Calculations on Rb2KScF6 in I4/m with HSE06 yield a calculated direct gap Eg^dir of 8.88 eV.

With HSE06, we obtain for cubic sodium tetraselenophosphate in I-43m, No. 217 a calculated direct gap Eg^dir of 2.01 eV.

Calculations on RbLiTe in P4/nmm, No. 129 with HSE06 yield a calculated direct gap Eg^dir of 3.20 eV and a calculated E_gap with SO coupling of 2.88 eV.

With HSE06, we obtain for Ba3ZrNb2O9 in P63/mmc, No. 194 a calculated direct gap Eg^dir of 1.63 eV.

As measured, Li2GeTeO6 (R3) has a band gap of 4.65 eV (powder, diffuse reflectance). With HSE06, we obtain for Li2GeTeO6 in R3, No. 146 a calculated direct gap Eg^dir of 5.47 eV and a calculated E_gap with SO coupling of 5.26 eV.

Calculations on Al2TeS2 in Cc, No. 9 with HSE06 yield a calculated direct gap Eg^dir of 2.28 eV.

With HSE06, we obtain for Al2BiAs in I-42d, No. 122 a calculated direct gap Eg^dir of 1.40 eV.

Calculations on YAl3N4 in Cm, No. 8 with HSE06 yield a calculated direct gap Eg^dir of 4.28 eV.